Simulation summary

## NbMoSe4 (P-6m2), Sb substituting for Se (next to 3 Nb), 1 in 16
LDA results
remark: doubtful: it includes the strain energy of another functional's geometry
substitution energy: 1.80 eV

## (0001)-oriented β-Si3N4 surface (#176), film thickness 7.3 Å
MACE-MPA-0 (machine-learned potential) results
surface energy σ: 2.74 J/m^2
observed: Si3N4 (phase not stated): mean surface energy 1.8 J/m² (clean powder surface)

## (100)-oriented beta-NiAs2 surface, film thickness 4.7 Å
PBE results
remark: doubtful: it includes the strain energy of another functional's geometry
surface energy σ: 1.31 J/m^2

## (11-20)-oriented NiPd surface (#166), film thickness 5.4 Å
PET-OMat-S (machine-learned potential) results
surface energy σ: 1.77 J/m^2

## (100)-oriented HfSnO4 surface (#65), film thickness 13.4 Å
LAK results
E_vac − E_CBM: 5.61 eV

## Co3Al (#221)
RPBE results
electronic DOS in a window of about ±0.2 eV centered on the Fermi energy: 1.491 states/eV per atom
⟨vF⟩: 1.680 10⁵ m/s
spin polarisation in the vicinity of the Fermi level: -79.03 %
largest local spin magnetic moment μ_spin: 1.293 μB

## zinc blende ZnS (#216), neutral Zn self-interstitial (Zn_i), 32-atom simulation cell
LDA results
largest displacement magnitude among host-lattice atoms: 0.234 Å

## TiMo3S8 (#187), neutral S-site vacancy (V_S) (site 4 of 4), 36-site supercell, all Δμ = 0 relative to the elemental phases
PET-MAD-S 1.6 (machine-learned potential) results
remark: doubtful: it includes the strain energy of another functional's geometry
E_form: 2.86 eV

## ordered In0.75Ga0.25Se (#8), sheet, 1-layer
PBE+D3(BJ) results
remark: doubtful
E_vac − E_CBM: 4.41 eV

## tetragonal AgInS2
PET-OMAD-S (machine-learned potential) results
atomic volume: 23.9 Å³/atom
observed: volume 24.16 Å³/atom (diffraction)

## double perovskite Cs2AgSbCl6 (#225), neutral Cs self-interstitial (Cs_i), 30-site supercell, all Δμ = 0 relative to the elemental phases
WC results
remark: doubtful: it includes the strain energy of another functional's geometry
E_form: -0.89 eV

## C15 ZrV2 (Fd-3m), Ti substituting for Zr, 25% Ti
PBE results
electronic DOS in a window of about ±0.4 eV centered on the Fermi energy: 1.776 states/eV per atom

## (010)-oriented PtPdSi2 surface (#11), film thickness 5.3 Å
PBEsol results
mean nearest-neighbor separation: 2.382 Å
geometric slab thickness excluding atomic radii: 3.406 Å
shortest interatomic contact: 2.357 Å

## HfSeTe (#156)
optB88-vdW results
electronic DOS in a window of about ±0.2 eV centered on the Fermi energy: 0.166 states/eV per atom
⟨vF⟩: 3.866 10⁵ m/s

## (110)-oriented ordered Ba0.5Ca0.5Si2 surface (#20), film thickness 6.5 Å
WC results
remark: doubtful: it includes the strain energy of another functional's geometry
surface energy σ: 0.80 J/m^2

## rock-salt PbTe (Fm-3m)
PBE results
calculated band gap Eg: 0.70 eV
observed: band gap 0.31 eV (rock salt, 300 K)

## CsRbLiInCl6 (#216)
r²SCAN+D3(BJ) results
atomic volume: 26.3 Å³/atom

## (0001)-oriented dhcp Pd surface, film thickness 6.8 Å
PBE results
surface energy σ: 1.34 J/m^2
observed: Pd (fcc, Fm-3m): mean surface energy 2.1 J/m²

## Ca6AsNSb2 (Fm-3m)
MACE-MPA-0 (machine-learned potential) results
VRH shear modulus G: 26.42 GPa
Hill Young's modulus EH: 67.45 GPa
ω_max(Γ) of the simulation cell: 317.1 1/cm
Poisson's ratio νH in the Hill approximation: 0.276
longitudinal sound velocity vl (polycrystalline): 4.948 km/s
speed of sound (shear waves, polycrystal): 2.751 km/s

## Mg5Au (#155), neutral Mg-site vacancy (V_Mg) (next to 2 Au and 10 Mg), 24-atom simulation cell
PBE results
electronic DOS in a window of about ±0.4 eV centered on the Fermi energy: 0.374 states/eV per atom

## wurtzite CdTe (P63mc), (10-10) surface, 12.1 Å film
PBE results
ionization potential (IP): 5.31 eV
observed: CdTe (F-43m): ionisation energy 5.8 eV

## CoWP (Pnma)
r²SCAN+rVV10 results
remark: doubtful: it includes the strain energy of another functional's geometry
ΔEf: -0.40 eV/atom

## GaAlSbAs (Pm)
LDA results
remark: doubtful: the gap is so narrow that the bands may be inverted
mh* (harmonic average over directions): 0.096 mₑ

## (110)-oriented Heusler ScCu2In surface, film thickness 4.5 Å
PBE results
electronic DOS in a window of about ±0.2 eV centered on the Fermi energy: 0.652 states/eV per atom